First-principles data

| crystal | symmetry | experimental value | theory | E_form [eV atom⁻¹] |
|---|---|---|---|---|
| orthorhombic Rb2ZnSn | Cmcm, orthorhombic | - | DFT-r2SCAN | -0.23 |
| cubic MnF2 | Pa-3, cubic | MnF2 (P42/mnm): formation enthalpy -856.2 kJ/mol (powder, 298 K, solid-electrolyte emf against Ni/NiF2) | r²SCAN+U | -2.94 |
| tetragonal Fe4Pd5Cu | P4/mmm, tetragonal | - | DFT-r2SCAN | -0.12 |
| Ca8Cu2Au | Cm | - | DFT-r2SCAN | -0.13 |
| cubic CeCd11 | Pm-3m, cubic | - | DFT-r2SCAN | -0.18 |
| monoclinic KZnUN3 | P21/m, monoclinic | - | DFT-r2SCAN | -0.82 |
| C15 CaNi2 | Fd-3m | - | DFT-r2SCAN | -0.12 |
| triclinic C8H8BrN3O2S | P-1, triclinic | - | r²SCAN+rVV10 | -0.20 |
| monoclinic BaGaNbO5 | C2/c, monoclinic | - | DFT-r2SCAN | -2.81 |
| tetragonal La5Al2As | I4/mcm, tetragonal | - | DFT-r2SCAN | -0.63 |
| CsK3Cd2Pb2 | Pm | - | DFT-r2SCAN | -0.27 |
| hexagonal LaCo6Si4 | P-6m2, hexagonal | - | DFT-r2SCAN | -0.43 |
| monoclinic NaInSn2F8 | P2/m, monoclinic | - | r²SCAN+rVV10 | -2.62 |
| rhombohedral NiTeF6 | R-3, rhombohedral | - | r²SCAN+U | -2.16 |
| monoclinic Rh3Ir2 | P21/m, monoclinic | - | DFT-r2SCAN | -0.02 |
| YInGa2Cl6 | R3 | - | r²SCAN+rVV10 | -1.55 |
| hexagonal Ca5Rh19P12 | P-62m, hexagonal | - | DFT-r2SCAN | -1.03 |
| trigonal TiIrZn | P-3m1, trigonal | - | DFT-r2SCAN | -0.71 |
| tetragonal Ca2Pt3GeSi4 | P-4m2, tetragonal | - | DFT-r2SCAN | -0.82 |
| tetragonal Ca2NiIr3Sb4 | P-4m2, tetragonal | - | DFT-r2SCAN | -0.52 |
| hexagonal NbIr3 | P63/mmc, hexagonal | - | DFT-r2SCAN | -0.68 |
| Ba2SrRe2N6 | C2/m | - | DFT-r2SCAN | -0.85 |
| tetragonal CaFeRhAs2 | I-4m2, tetragonal | - | DFT-r2SCAN | -0.68 |
| trigonal LiAcPd2Ge2 | P-3m1, trigonal | - | DFT-r2SCAN | -0.79 |
| orthorhombic Na3AuH4 | Pmn21, orthorhombic | - | DFT-r2SCAN | -0.22 |
| orthorhombic Sc3Ag9Zn2 | Immm, orthorhombic | - | DFT-r2SCAN | -0.09 |
| tetragonal Pt12AlSn3 | P4/mmm, tetragonal | - | DFT-r2SCAN | -0.48 |
| hexagonal Y5Bi3S | P63/mcm, hexagonal | - | r²SCAN+rVV10 | -1.30 |
| tetragonal La2Ir4CuAs3 | P-4m2, tetragonal | - | DFT-r2SCAN | -0.80 |
| tetragonal Ba2Sc2Sb2S | I4/mmm, tetragonal | - | r²SCAN+rVV10 | -1.45 |
| orthorhombic V6FeIr | Amm2, orthorhombic | - | DFT-r2SCAN | -0.27 |
| orthorhombic Y5ScAg6 | Cmmm, orthorhombic | - | DFT-r2SCAN | -0.31 |